DFT results

## PbZn3Te4 (P-43m)
SCAN results
remark: doubtful: the gap is so narrow that the bands may be crossed or inverted
theoretical smallest direct gap: 1.306 eV

## Ga₃AlP₃As (Cm)
HSE06 results
theoretical smallest direct gap: 2.360 eV

## Y2Sc2InN5 (Immm)
RS-DDH results
theoretical smallest direct gap: 1.580 eV

## PbGe2Si5 (Cm)
r2SCAN+SOC results
remark: doubtful: the gap is so narrow that the bands may be crossed or inverted
theoretical smallest direct gap: 0.412 eV

## rutile SnO₂ (P4₂/mnm)
r2SCANh results
theoretical smallest direct gap: 2.628 eV
experiment: band gap 3.54 eV (tetragonal, 300 K)

## Li₄SrBi₂ (R3̄m)
HSE06 results
theoretical smallest direct gap: 1.381 eV

## Al₃GaP₂As₂ (Amm2), uniaxial strain ε = +1.6% along [100]
HSE06 results
theoretical smallest direct gap: 2.048 eV

## Tl₂CdZnF₆ (P4/mmm), -1.2% isotropic strain within the (001) plane
DD-RSH-CAM+SOC results
theoretical smallest direct gap: 6.531 eV

## N (P-1), at 2 GPa
DSH results
theoretical smallest direct gap: 13.48 eV
experiment: N2 (Pa-3): optical gap 8.5 eV (film, 6 K, VUV absorption)

## CuAlCl₄ (I4̄)
PBE0 results
theoretical smallest direct gap: 5.424 eV
experiment: CuAlCl4 (P-42c): optical gap 4.39 eV (powder, diffuse reflectance)

## CdS (R3m), +2.25% equibiaxial strain in (0001), other strain components zero
DD-RSH-CAM results
theoretical smallest direct gap: 2.511 eV
experiment: unstrained CdS (wurtzite, P63mc): band gap 2.42 eV (at Γ)

## ScIn₂AlN₄ (R3m), +1% isotropic strain within the (0001) plane
HSE06 results
theoretical smallest direct gap: 2.798 eV

## Na₈SF₆ (R3̄)
B3LYP+SOC results
theoretical smallest direct gap: 4.310 eV

## CdSbSe₃ (R3̄)
DD-r2SCANH results
theoretical smallest direct gap: 1.605 eV

## Ba₃SrNb₂O₉ (P3̄m1), -2.4% isotropic strain within the (0001) plane
PBEsol results
theoretical smallest direct gap: 3.131 eV

## CuCNSe (P6₃mc), in the CuCNS lattice
PBEsol results
theoretical smallest direct gap: 1.928 eV

## KTlO2 (R-3m)
HSE06 results
theoretical smallest direct gap: 2.224 eV

## Cs₂CaCl₂I₂ (I4/mmm)
r2SCAN+D3(BJ)-ATM+SOC results
theoretical smallest direct gap: 4.619 eV

## Cs₂SnHgBr₆ (R3̄), +2.4% isotropic strain within the (0001) plane
GW (G₀W₀@HSE06) results
theoretical smallest direct gap: 2.359 eV

## In3AlSe6 (R3), +1.5% biaxial strain in the (0001) plane
HSE06 results
theoretical smallest direct gap: 0.557 eV

## BaAg2SnS4 (I222), -3.6% uniaxial strain along [010]
evGW@r2SCAN results
theoretical smallest direct gap: 2.587 eV

## Cd₃ZnS₂Se₂ (P3m1)
HSE06 results
theoretical smallest direct gap: 1.778 eV

## ordered Ge₀.₅Si₀.₅O₂ (C222₁)
mBJ results
theoretical smallest direct gap: 7.346 eV

## W3MoS3Se5 (P3m1), +1% biaxial strain in the (0001) plane
LDA results
theoretical smallest direct gap: 0.765 eV